Within r2SCAN+rVV10, Mn₂WB [Cmcm] is found to have a formation enthalpy of -0.23 eV atom⁻¹.
Na2SnO3 [C2/c] was studied in HSE06, where its formation enthalpy equals -1.75 eV atom⁻¹. Experimentally, Na2SnO3 (phase not stated) has a formation enthalpy of -276 kcal/mol (298 K).
Within r2SCAN+rVV10, PbAg₂Se₃ [Cc] is found to have a formation enthalpy of -0.15 eV atom⁻¹.
Within r2SCAN, NbBiO₄ [P1̄] is found to have a formation enthalpy of -2.30 eV atom⁻¹.
TlSb [F4̄3m] was studied in r2SCAN+rVV10, where its formation enthalpy equals 0.13 eV atom⁻¹.
Within r2SCAN+rVV10, IrAl₂O₆ [P4₂/mnm] is found to have a formation enthalpy of -2.19 eV atom⁻¹.
Within r2SCAN, Mg₄TeSe₃ [Pmn2₁] is found to have a formation enthalpy of -1.36 eV atom⁻¹.
GeAsTe3 [P21/m] was studied in HSE06+D3, where its formation enthalpy equals 0.02 eV atom⁻¹.
HgAg₂SiSe₃S [Cm] was studied in r2SCAN, where its formation enthalpy equals -0.34 eV atom⁻¹.
Within r2SCAN, U3Pt3Sn4 [I-43d] is found to have a formation enthalpy of -0.68 eV atom⁻¹.
Within r2SCAN, In₂HgCu₂S₅ [C222₁] is found to have a formation enthalpy of -0.55 eV atom⁻¹.
NiCa₂TeO₆ [P2₁/c] was studied in r2SCAN+U+rVV10, where its formation enthalpy equals -2.25 eV atom⁻¹.
TmPt3 [Pm-3m] was studied in r2SCAN, where its formation enthalpy equals -1.17 eV atom⁻¹. Experiment gives TmPt3 (Pm-3m) a formation enthalpy of -364.4 kJ/mol (powder, direct synthesis calorimetry).
Os₂Ti₃ [P4/mmm] was studied in r2SCAN, where its formation enthalpy equals -0.64 eV atom⁻¹.
WZ GaAs was studied in r2SCAN+rVV10, where its formation enthalpy equals -0.43 eV atom⁻¹. Measurements on GaAs (F-43m) find a formation enthalpy of -71 kJ/mol, or -0.368 eV/atom (298 K).
Al₃MoHf₂ [R3̄m] was studied in r2SCAN, where its formation enthalpy equals -0.46 eV atom⁻¹.